First-principles data

Task: estimate the SOGGA result for Ba₃Se₂Te [P3̄m1].
Answer: K_0 38 GPa

Experimentally, unstrained CdS (β, zincblende, F-43m) has a band gap of 2.5 eV.
Task: estimate the hybrid DFT (HSE06) result for zinc blende cadmium monosulfide (uniaxial [001] strain of +1%, laterally clamped).
Answer: calculated band gap 1.9 eV

Task: estimate the DFT-PBEsol result for WNbGe₂Si₂ [C2/m] (remark: without LO-TO splitting).
Answer: highest Γ-point phonon frequency 349 cm^-1

Q: What does hybrid DFT (HSE06) give for LaCu4In [F-43m] (-1% biaxial strain in the (001) plane)?
A: The strain energy is 1.369 meV per atom and the mean in-plane stress σ_∥ (positive = tensile) is -1.297 GPa.

Task: estimate the DFT (r2SCAN) result for LuSbO4 [I41/a].
Answer: E_f -2.5 eV atom⁻¹

Task: estimate the SevenNet-0 (machine-learned potential) result for AuCs₅SOSe [P4mm].
Answer: volume 45 A^3/atom

Q: What does DFT-PBEsol give for Li₆OTe₂ [P3̄m1]?
A: The E_f is -1.3 eV atom⁻¹.

Q: What does PET-MAD-S 1.6 (machine-learned potential) give for ordered ZnSe₀.₂₅Te₀.₇₅ [P4̄m2]?
A: The volume is 27 A^3/atom.

Q: What does optB88-vdW give for TlSiP [R3m] (remark: doubtful: it includes the strain energy of another functional's geometry)?
A: The E_f is 0.2 eV atom⁻¹.

As measured, Ge (Fd-3m) has a volume of 22.64 Å³/atom (298 K, diffraction).
Q: What does DFT-PBEsol give for lonsdaleite germanium?
A: The volume is 23 A^3/atom.

Task: estimate the DFT (r2SCAN) result for Ti4CuGaC2 [P-6m2].
Answer: calculated band gap 0.0 eV

Q: What does r²SCANh give for ordered Mg₀.₅Cd₀.₅S [I4̄2d]?
A: The volume is 24 A^3/atom.

Task: estimate the DFT (r2SCAN) result for Ag₂CuMg₃ [P4/mmm] (same cell size and shape as Mg₃AuAg₂).
Answer: calculated band gap 0.0 eV

Task: estimate the DFT (LDA) result for GaSnCsF₆ [P1] (-1.2% strain applied along the [001] axis).
Answer: volume 17 A^3/atom

Q: What does DFT-PBEsol give for ordered CdSe₀.₈Te₀.₂ [R3̄m]?
A: The E_f is -0.4 eV atom⁻¹.

Q: What does LAK give for TlAuBa₂O₄ [P4/mmm] (same cell size and shape as Ba₂AuInO₄)?
A: The density of states within about 0.2 eV of the Fermi energy is 0.022 states/eV per atom.

Q: What does rev-vdW-DF2 give for Pt₂ZnSi₂ [C2/m]?
A: The density of states within about 0.2 eV of the Fermi energy is 0.290 states/eV per atom.

Task: estimate the DFT (r2SCAN) result for ZrSi4C2Ge3 [Imm2].
Answer: calculated band gap 0.0 eV

Q: What does DFT-PBEsol give for MgScB4 [Pmmm] (1 + 1 superlattice)?
A: The density of states within about 0.4 eV of the Fermi energy is 0.203 states/eV per atom, the polycrystalline shear modulus in the Voigt-Reuss-Hill approximation is 166.8 GPa, the Young's modulus E in the Hill approximation is 380.5 GPa, the Drude plasma energy ħω_p averaged over directions is 4.797 eV, the product of resistivity and electron mean free path, averaged over directions is 14.36 10⁻¹⁶ Ω m² and the Poisson's ratio (Hill) is 0.140.

Q: What does DFT-PBEsol give for MgScNO [Pmma]?
A: The isotropic aggregate V_S is 4.299 km/s and the Debye temperature from elastic wave velocities is 620.7 K.

Task: estimate the DFT-PBEsol result for Pb₂Sn₄SeTe₅ [P3m1].
Answer: volume 31 A^3/atom

Q: What does DFT (LDA) give for AlCl₂I [C2/m] (same cell size and shape as GaCl₂I) (remark: without LO-TO splitting)?
A: The highest Γ-point phonon frequency is 543 cm^-1.

Task: estimate the DFT-PBEsol result for CoSi [Pnma] (-2.4% biaxial strain in the (001) plane).
Answer: minimum optical phonon frequency ω_min at the Γ point (imaginary modes negative) 136.9 cm^-1

In experiments on Cu3AsS4 (Pmn21), the volume is 18.37 Å³/atom (diffraction).
Q: What does DFT (LDA) give for Cu₃AsS₄ [P4̄3m]?
A: The volume is 17 A^3/atom.

Task: estimate the DFT-PBEsol result for AuIn2Ag2Sb [R-3m].
Answer: volume 23 A^3/atom

Task: estimate the DFT (r2SCAN) result for WAlLaO₆ [P312] (remark: doubtful).
Answer: hole effective mass m_h* harmonically averaged over directions 1.595 m_e

Q: What does hybrid DFT (HSE06) give for ZnAu₂Ni [Fm3̄m]?
A: The E_f is -0.1 eV atom⁻¹.

Q: What does DFT (LDA) give for Sc3Ni2Pt [P-3m1]?
A: The E_f is -0.8 eV atom⁻¹.

Q: What does DFT (LDA) give for AlCu₂Ba [R3̄m]?
A: The volume is 21 A^3/atom.

Task: estimate the DFT-PBEsol result for ordered Sc₀.₅Al₀.₅N [R3m] (under 12 GPa).
Answer: volume 12 A^3/atom

Task: estimate the PET-MAD-S 1.6 (machine-learned potential) result for InCu₃Ba [I4mm].
Answer: volume 21 A^3/atom

Q: What does PET-MAD-S 1.6+D3(BJ) (machine-learned potential) give for LaH₂Br [R3̄m] (under 6 GPa)?
A: The minimum optical phonon frequency ω_min at the Γ point (imaginary modes negative) is 54.17 cm^-1.